According to HSE06, orthorhombic Li2SiS3 [Cmc21] has a theoretical electronic band gap of 4.14 eV.
According to HSE06, trigonal Li2PdBr6 [P-31m] has a theoretical electronic band gap of 2.01 eV.
According to r²SCAN, ScRh3Ir2 [R-3m] has a theoretical electronic band gap of 0.00 eV.
At the HSE06 level, AlSeBr [Pca21] shows a theoretical electronic band gap of 4.51 eV.
According to r²SCAN+rVV10, rhombohedral Hf4N3Cl2 [R3m] has a theoretical electronic band gap of 0.00 eV.
According to G0W0 with spin-orbit coupling, rhombohedral LiAsTe2 [R-3m] has a theoretical electronic band gap of 1.11 eV.
According to HSE06, monoclinic Pb2(I2)(CO3)2 [P21/c] has a theoretical electronic band gap of 1.51 eV.
At the HSE06 level, brenkite (Ca2(CO3)F2) shows a theoretical electronic band gap of 7.39 eV.
At the HSE06 level, Li3WO3N [Pmn21] shows a theoretical electronic band gap of 5.78 eV.
According to HSE06, Rb2K(TeO3)F [Cm] has a theoretical electronic band gap of 5.24 eV.
At the r²SCAN level, LaGaSb2 [I-42d] shows a theoretical electronic band gap of 0.00 eV.
At the HSE06 level, GeI2 [Pnma] shows a theoretical electronic band gap of 2.36 eV. Experimentally, GeI2 (P-3m1) has a band gap of 2.59 eV (optical measurement).
According to r²SCAN+rVV10, triclinic NaGeTaS5 [P-1] has a theoretical electronic band gap of 0.86 eV.
According to HSE06, CuHgSI [Pna21] has a theoretical electronic band gap of 1.80 eV.
At the r²SCAN level, hexagonal MgZnGa [P63mc] shows a theoretical electronic band gap of 0.00 eV.
At the HSE06+D3 level, Bi4GeTe6S [P-3m1] shows a theoretical electronic band gap of 0.57 eV.
At the HSE06 level, tetragonal K2PtZnO [I4mm] shows a theoretical electronic band gap of 1.07 eV.
According to HSE06, orthorhombic Cs2CdPb4 [Imm2] has a theoretical electronic band gap of 1.02 eV.
At the HSE06 level, CdAlSiAs3 [C2221] shows a theoretical electronic band gap of 1.87 eV.
According to HSE06+D3, monoclinic MoSe2 [C2/m] has a theoretical electronic band gap of 0.00 eV. In the lab, MoSe2 (2H, P63/mmc) shows a band gap of 1.1 eV (indirect, bulk).
At the HSE06 level, orthorhombic ZnInPS [Pmn21] shows a theoretical electronic band gap of 1.80 eV.
At the HSE06 level, orthorhombic KCaH3 [Pnma] shows a theoretical electronic band gap of 4.53 eV.
According to r²SCAN+rVV10, SrSn3S4 [R3m] has a theoretical electronic band gap of 0.97 eV.
At the r²SCAN level, monoclinic ordered Rb0.5K0.5GeI3 [P21] shows a theoretical electronic band gap of 2.65 eV.